According to GFN1-xTB (tight binding), GeSi2N4 [R3m, No. 160] (at 16 GPa) has a volume per atom of 8.8 Å3/atom. Measurements on unstrained BN (P63/mmc) find a volume of 9.04 Å³/atom (diffraction). At the GFN1-xTB (tight binding) level, h-boron nitride (-1.2% [11-20] uniaxial strain) shows a volume per atom of 9.1 Å3/atom. In the lab, Cu2O (Pn-3m) shows a band gap of 2.1 eV (cuprite). According to GW (G0W0@PBEsol), Cu2O (copper(I) oxide) [Pn-3m, No. 224] has a computed E_g (direct) of 1.274 eV. According to DFT-PBEsol, Ta2WMo2 [Fmmm, No. 69] (+0.8% [001] uniaxial strain) has a volume per atom of 16.3 Å3/atom. According to DFT-PBE, AlGa3N2AsP [Cm, No. 8] has an average distance from the Al site to its 2 nearest neighbors of 1.995 angstrom. According to DFT (r2SCAN), ZrZn3 [Pm-3m, No. 221] has an elastic constant C44 of 78.34 GPa, a ν_H of 0.300, a v_L (polycrystal) of 4.864 km s⁻¹, a polycrystalline transverse sound velocity of 2.601 km s⁻¹ and an elastic-constant Debye temperature T_D of 340.1 K. At the vdW-DF-C09 level, hcp titanium (biaxially strained by -2.4% in the (0001) plane) (remark: without LO-TO splitting) shows a highest optical phonon frequency at Γ of 214 1/cm. At the DFT-PBE level, a free-standing 2D crystal of BiScSTe2 (biaxial in-plane strain ε = +3%) (remark: doubtful) shows an ionization potential of 6.09 eV. As measured, LaTe (Fm-3m) has a formation enthalpy of -279.2 kJ/mol (298 K, Knudsen effusion mass spectrometry). At the DFT-PBE level, rock-salt lanthanum monotelluride [Fm-3m, No. 225] shows a ΔE_f of -1.59 eV per atom. Experiment gives SiC (6H, P63mc) a hole mass of 1 m_e (p-type, Hall measurements). According to DFT (LDA), 24R-silicon carbide [R3m, No. 160] has a direction-averaged hole mass m_h (harmonic mean) of 0.642 m0. According to DFT-PBE, FeCoPdNi [Pmmm, No. 47] has a mean magnitude of the group velocity on the Fermi surface of 3.425 10⁵ m/s, a spin polarisation in the vicinity of the Fermi level of -59.95 % and a largest atomic spin magnetic moment of 2.924 Bohr magnetons. According to vdW-DF-cx, MnZrO2Br2 [Pmm2, No. 25] has a largest atomic spin magnetic moment of 4.384 Bohr magnetons. At the DFT (LDA) level, SnZnSeTe [R3m] shows a volume per atom of 24.2 Å3/atom. According to SevenNet-l3i5+D3(BJ) (machine-learned potential), BiSbSe2Te [R3m] has a softest optical mode frequency at q = 0 (negative if unstable) of 44.18 1/cm. According to PET-MAD-S 1.6 (machine-learned potential), ordered Hf0.5Ti0.5N [P4/mmm, No. 123] has a softest optical mode frequency at q = 0 (negative if unstable) of 164.9 1/cm. At the DFT (r2SCAN) level, In2GaAlP4 [Cm] (-3% biaxial strain in the (001) plane) shows a largest Ga–ligand distance in the first coordination shell of 2.362 angstrom and a perpendicular strain ε_⊥ along the (001) normal of 2.509 %. According to DFT-PBEsol, a sheet of PbSe has an in-plane ⟨Y_2D⟩ of 53.28 N/m. In experiments on In2Si2O7 (C2/m), a = 6.626, b = 8.604, c = 4.707 Å (single crystal, 300 K, single-crystal X-ray diffraction, on the paper's own axes). In experiments on unstrained In2Si2O7 (C2/m), the density is 5112 kg/m³. According to DFT-PBEsol, thortveitite-type indium disilicate (+2.4% [100] uniaxial strain) has a unit-cell parameter a of 6.793 angstrom, a lattice constant b of 8.607 angstrom, a cell length c of 4.694 angstrom, a mass density of 4.940 g/cm³, a mean NN distance of 1.726 angstrom and a min. Si–1NN distance of 1.627 angstrom. At the DFT-PBEsol level, cristobalite-type BPO4 [I-4] shows a computed band gap E_g of 7.34 eV. At the DFT-PBEsol level, La3TiAl2O9 [P4/mmm] shows a volume per atom of 11.2 Å3/atom. According to LDA+U, Ta3BiN4O4 [Cm, No. 8] has a volume per atom of 13.9 Å3/atom. At the DFT-PBE level, Sc5YN6 [C2/m, No. 12] shows a computed band gap E_g of 0.00 eV. According to rigid-ion Morse (force field), BaSrTi2O6 (BST50) [Fm-3m, No. 225] (+1.5% equibiaxial strain in (111), other strain components zero) has an energy relative to the unstrained structure of 6.972 meV/atom and a half-trace of the in-plane stress tensor (compression negative) of 5.764 GPa. At the MACE-MPA-0 (machine-learned potential) level, Cd2In3AlO8 [R-3m, No. 166] shows a volume per atom of 13.5 Å3/atom. According to PET-OMat-S (machine-learned potential), In3GaSbBi3 [Pmm2] (-1% uniaxial strain along [100]) has a volume per atom of 29.8 Å3/atom. According to optB88-vdW, AlB7N6As2 [Pm, No. 6] (same cell size and shape as AlB7N6P2) has an electronic DOS in a window of about ±0.4 eV centered on the Fermi energy of 0.125 states/eV per atom. According to DFT-PBE, Hf2ZrC3 [I4/mmm, No. 139] (same cell size and shape as Hf2TaC3) has a ρλ along the c-axis of 32.45 10⁻¹⁶ Ω m². At the DFT-PBE level, AuIn3 [Pm-3n, No. 223] shows a ΔE_f of 0.00 eV per atom. According to DFT-PBEsol, YCu2InO4 [P-3m1, No. 164] has a ΔE_f of -1.81 eV per atom. According to DFT-PBE, Cs2NiAuF6 [Fm-3m] has a ΔE_f of -1.89 eV per atom. Experiment gives MgFe2O4 (Fd-3m) a saturation moment per atom of 0.157 μB (spinel, extrapolated to 0 K). At the PBE+U level, MgFe2O4 [Fd-3m] shows a net magnetic moment μ of 0.00 μB/atom. According to DFT-PBE, Hf4AuCu [C2/m, No. 12] (biaxially strained by -2% in the (001) plane) has a largest Cu–ligand distance in the first coordination shell of 3.279 angstrom and a perpendicular strain ε_⊥ along the (001) normal of 1.950 %.